First-principles data

compound & space group & system & functional & remark & result & lab value \\
\hline
tetragonal TaNbNi$_{2}$ & No. 123 & - & MS0 & - & mean density of states in a window of roughly ±0.2 eV centred on E$_{F}$ 0.851 states/eV per atom & - \\
cubic Sr$_{2}$AuCu & No. 225 & - & AM05 & - & ΔE$_{f}$ -0.2 eV per atom & - \\
NbTa3Ru2 & Amm2 & - & DFT (LDA) & doubtful: it includes the strain energy of another functional's geometry & ΔE$_{f}$ -0.2 eV per atom & - \\
monoclinic TiO$_{2}$ & No. 12 & - & DFT-PBEsol & - & minimum optical phonon frequency ω$_{min}$ at the Γ point (imaginary modes negative) 136.0 cm⁻¹; average electronic part of the relative permittivity 6.172; n$_{avg}$ (long-wavelength limit, mean over directions) 2.484 & TiO2 (anatase, I41/amd): refractive index 2.534 (single crystal, at 589 nm, mean of principal indices); TiO2 (rutile, P42/mnm): electronic permittivity 7 \\
monoclinic Au$_{2}$Ga$_{2}$S$_{3}$Se & No. 5 & - & DFT-r2SCAN & - & ΔE$_{f}$ -0.5 eV per atom & - \\
C3S2 & Cmce & at 0.5 GPa & r²SCAN+D3(BJ) & - & atomic volume 20 Å³/atom & - \\
trigonal LiTlS & No. 156 & - & DFT-r2SCAN & - & theoretical direct gap E$_{g}$,dir 2.398 eV & - \\
orthorhombic CoCuAl$_{2}$ & No. 26 & - & HISS & doubtful & theoretical E$_{g}$ 0.0 eV & - \\
cubic RhPdAs & No. 216 & lattice parameters set to RhNiAs values & vdW-DF2 & - & mean density of states in a window of roughly ±0.2 eV centred on E$_{F}$ 0.538 states/eV per atom; average Fermi velocity 4.563 10⁵ m/s & - \\
rhombohedral Ge$_{2}$S$_{3}$ & No. 148 & uniaxial [0001] strain of -2% & r²SCAN+rVV10 & without LO-TO splitting & ω$_{max}$(Γ) 311 cm⁻¹ & - \\
cubic V$_{6}$SnSb & No. 200 & - & HSEsol+SOC & - & atomic volume 14 Å³/atom & - \\
ottemannite Sn$_{2}$S$_{3}$ & - & - & rVV10 & - & theoretical direct gap E$_{g}$,dir 0.554 eV & - \\
Cu3Au-type MnPt$_{3}$ & - & biaxially strained by -0.8% in the (110) plane & DFT-PBEsol & - & total magnetic moment per atom 1.0 μB per atom & unstrained MnPt3 (Pm-3m): saturation moment per atom 1.01 μB \\
monoclinic InBiS$_{3}$ & No. 12 & - & PET-OMAD-S+D3(BJ) (machine-learned potential) & - & minimum optical phonon frequency ω$_{min}$ at the Γ point (imaginary modes negative) 21.60 cm⁻¹ & - \\
MgCd4Te5 & I-4 & - & DFT-r2SCAN & - & minimum optical phonon frequency ω$_{min}$ at the Γ point (imaginary modes negative) 41.64 cm⁻¹; κ$_{l}$,avg (300 K) 4.615 W/mK; κ$_{L}$ (⊥ c, 300 K) 4.766 W/mK; direction-averaged lattice contribution to the thermal conductivity at 300 K with every element isotopically pure 4.676 W/mK & - \\
monoclinic InAl$_{3}$Ga$_{2}$N$_{6}$ & No. 8 & biaxially strained by +3% in the (001) plane & DFT-HSE06 & - & theoretical E$_{g}$ 3.3 eV & - \\